First-principles data

formula & space group & system & functional & result & expt. \\
\hline
Mg$_{3}$PSb & P3m1 & under 2 GPa pressure & PBEsol & lattice parameter along the a axis 4.306 angstrom; lattice parameter c 6.752 angstrom; crystal density 3.456 g/cc; average nearest-neighbor distance 2.669 angstrom & - \\
ZnAs & Pbca & +1.2% uniaxial strain along [010] & PBE & lattice parameter along the a axis 5.713 angstrom; b-axis length 7.412 angstrom; lattice parameter c 7.621 angstrom; crystal density 5.775 g/cc; average nearest-neighbor distance 2.486 angstrom; shortest center-to-vertex distance in the As coordination polyhedron 2.464 angstrom & ZnAs (Pbca): a = 5.679, b = 7.277, c = 7.559 Å (powder, X-ray diffraction, on the paper's own axes) \\
rubidium thallium vanadium fluoride Rb$_{2}$TlVF$_{6}$ & P$\bar{1}$ & - & PBE+U & lattice parameter along the a axis 6.373 angstrom; b-axis length 6.444 angstrom; lattice parameter c 6.568 angstrom & - \\
ilmenite sodium metaantimonate & R$\bar{3}$ & ε$_{biax}$ = -1% in the (0001) plane & PBEsol & lattice parameter along the a axis 5.282 angstrom; lattice parameter c 16.12 angstrom; crystal density 4.931 g/cc; average nearest-neighbor distance 2.054 angstrom; shortest center-to-vertex distance in the Sb coordination polyhedron 1.991 angstrom; longest Sb bond length in the first coordination shell 2.021 angstrom & unstrained NaSbO3 (E2_2 (ilmenite type), R-3): a = 5.33, c = 15.98 Å; unstrained NaSbO3 (brizziite, R-3): density 4.95 g/cm³ (calculated from X-ray cell) \\
tantalum tungsten selenide TaWSe$_{4}$ & P$\bar{3}$m1 & - & PBE+D3(BJ) & lattice parameter along the a axis 3.353 angstrom; lattice parameter c 25.42 angstrom; crystal density 9.133 g/cc; average nearest-neighbor distance 2.565 angstrom; shortest center-to-vertex distance in the W coordination polyhedron 2.549 angstrom; longest W bond length in the first coordination shell 2.550 angstrom & W0.50Ta0.50Se2 (alloy, CdCl2 type, R-3m): density 8.999 g/cm³ (powder, X-ray density) \\
lead zirconium tin oxide Pb$_{2}$ZrSnO$_{6}$ & Amm2 & ε$_{biax}$ = +2% in the (001) plane & PBEsol & lattice parameter along the a axis 4.210 angstrom; b-axis length 8.374 angstrom; lattice parameter c 8.183 angstrom; crystal density 8.294 g/cc; average nearest-neighbor distance 2.147 angstrom; shortest center-to-vertex distance in the Sn coordination polyhedron 1.989 angstrom & - \\
hafnium titanium nitride HfTiN & Pmn2$_{1}$ & -0.8% [010] uniaxial strain & r²SCAN & lattice parameter along the a axis 3.143 angstrom; b-axis length 5.145 angstrom; lattice parameter c 5.120 angstrom; crystal density 9.642 g/cc; average nearest-neighbor distance 2.135 angstrom; shortest center-to-vertex distance in the N coordination polyhedron 2.101 angstrom & - \\
strontium hafnium titanium oxide Sr$_{3}$HfTiO$_{7}$ & I4mm & - & PBEsol & lattice parameter along the a axis 4.006 angstrom; lattice parameter c 20.45 angstrom; crystal density 6.085 g/cc; average nearest-neighbor distance 2.123 angstrom & - \\
niobium chromium nickel carbide NbCr$_{3}$Ni$_{2}$C & Fd$\bar{3}$m & - & PBE & lattice parameter along the a axis 10.93 angstrom & - \\
ordered CoGe$_{0.25}$Si$_{0.75}$ & R3 & ε$_{biax}$ = -1.5% in the (0001) plane & PBE & lattice parameter along the a axis 6.241 angstrom; lattice parameter c 7.915 angstrom; crystal density 7.327 g/cc; average nearest-neighbor distance 2.322 angstrom; shortest center-to-vertex distance in the Si coordination polyhedron 2.308 angstrom; longest Si bond length in the first coordination shell 2.831 angstrom & - \\
Mn$_{2}$Sb$_{3}$V$_{3}$O$_{14}$ & R$\bar{3}$m & - & PBE+U & lattice parameter along the a axis 7.174 angstrom; lattice parameter c 17.13 angstrom & - \\
copper indium selenide (CuInSe$_{2}$) & P$\bar{4}$m2 & - & r²SCAN & lattice parameter along the a axis 4.126 angstrom; lattice parameter c 5.778 angstrom; crystal density 5.676 g/cc; average nearest-neighbor distance 2.474 angstrom & CuInSe2 (chalcopyrite, I-42d): density 5.77 g/cm³ \\